First-principles data

r2SCAN+D3(BJ) predicts that AlSF (Amm2) has an average volume per atom of 18 Å^3/atom.
In experiments on unstrained SiO2 (P42/mnm), the optical gap is 8.75 eV (single crystal, 290 K, optical absorption threshold). HSE06 gives high quartz (SiO2) (-1.2% uniaxial strain along [0001]) a computed lowest direct bandgap of 7.755 eV, a strain energy of 0.614 meV/atom and a tension-positive uniaxial stress of -1.260 GPa.
r2SCAN predicts that Li3N (P6/mmm, #191) (+2% biaxial strain in the (0001) plane) (remark: without LO-TO splitting) has a highest Γ-point phonon frequency of 690 cm^-1.
SevenNet-0 (machine-learned potential) gives BaCaHf2O6 (P4/mmm, #123) (remark: without LO-TO splitting) a highest Γ-point phonon frequency of 804 cm^-1.